Computed values

We ran MACE-MPA-0 (machine-learned potential) on Al₂Ga₄P₅Sb in Cm, No. 8 (+1.6% biaxial strain in the (010) plane) and found that its volume is 22.6 Å^3/atom.
We ran PET-OMat-S (machine-learned potential) on VHfO₄ in Pmc2₁, No. 26 and found that its volume is 18.6 Å^3/atom.
When ordered Ga₀.₇₅Al₀.₂₅As in Pmm2, No. 25 is calculated with PBE, the volume is 23.9 Å^3/atom.
We ran vdW-DF2 on Hf₈O₁₃ in R3̄, No. 148 and found that its volume is 14.9 Å^3/atom.
We ran PBEsol on Sr2MgMoO6 in I4/m (-1.2% uniaxial strain along [100]) and found that its volume is 12.1 Å^3/atom. As measured, unstrained Sr2MgMoO6 (P-1) has a volume of 12.27 Å³/atom (diffraction).
We ran PBE+D3(BJ) on ordered MoS₁.₇₅Se₀.₂₅ in P3m1, No. 156 (-1.5% biaxial strain in the (0001) plane) and found that its volume is 17.1 Å^3/atom.
When 3R-MoSSe in R3m is calculated with vdW-DF2, the volume is 21.9 Å^3/atom.
When iron disilicide in P6/mmm, No. 191 is calculated with PET-OMat-S (machine-learned potential), the volume is 13.0 Å^3/atom. When FeSi2 (P4/mmm) is measured, the volume is 12.47 Å³/atom (diffraction).
When 2H-silicon carbide in P6₃mc, No. 186 (-1.5% uniaxial strain along [0001]) is calculated with Tersoff (force field), the volume is 10.0 Å^3/atom. In the lab, unstrained SiC (P63mc) shows a volume of 10.34 Å³/atom (diffraction).
When lithium thiogallate in Cm, No. 8 is calculated with PET-OMAD-S+D3(BJ) (machine-learned potential), the volume is 18.8 Å^3/atom. Experiment gives LiGaS2 (Pna21) a volume of 20.01 Å³/atom (diffraction).
When Mn₂BiTiO₆ in R3, No. 146 is calculated with SevenNet-0 (machine-learned potential), the volume is 12.3 Å^3/atom.
We ran SevenNet-0 (machine-learned potential) on Sc₂InBN₄ in Cm, No. 8 and found that its volume is 14.5 Å^3/atom.
We ran PBE on CdZnSeTe in P3m1 (+2.25% biaxial strain in the (11-20) plane) and found that its volume is 30.2 Å^3/atom.
When Sr₂SbTaO₆ in P4/mmm, No. 123 (at 8 GPa) is calculated with PET-MAD-S 1.6 (machine-learned potential), the volume is 13.4 Å^3/atom.
We ran PBEsol on NbZrSi₂ in Pmmm, No. 47 (at 7.5 GPa) and found that its volume is 15.7 Å^3/atom.
We ran PBE on ordered Al₀.₈₇₅Ga₀.₁₂₅P₀.₅As₀.₅ in Pmm2, No. 25 and found that its volume is 22.2 Å^3/atom.
We ran MACE-MPA-0 (machine-learned potential) on InAu in P4/mmm, No. 123 (+3% uniaxial strain along [001]) and found that its volume is 21.2 Å^3/atom.
We ran LDA on wurtzite AlP in P63mc and found that its volume is 20.0 Å^3/atom.
When Al₆Cu₂Rh in I4/mmm, No. 139 (at 3 GPa) is calculated with LDA, the volume is 15.2 Å^3/atom.
We ran SevenNet-0+D3(BJ) (machine-learned potential) on CaZnCl4 in P2/m and found that its volume is 24.2 Å^3/atom.
We ran PBE+D3(BJ) on AlN in P-6m2 and found that its volume is 8.8 Å^3/atom. As measured, AlN (P63mc) has a volume of 10.43 Å³/atom (diffraction).
When θ-Al2O3 in C2/m is calculated with PET-OMAD-S (machine-learned potential), the volume is 9.4 Å^3/atom. When it is measured, the volume is 9.37 Å³/atom (diffraction).
We ran MACE-MPA-0 (machine-learned potential) on NbMo2 in Fmmm and found that its volume is 16.4 Å^3/atom.
We ran MACE-MPA-0 (machine-learned potential) on InCu₂ScO₄ in P3̄m1, No. 164 (-1% biaxial strain in the (0001) plane) and found that its volume is 13.5 Å^3/atom.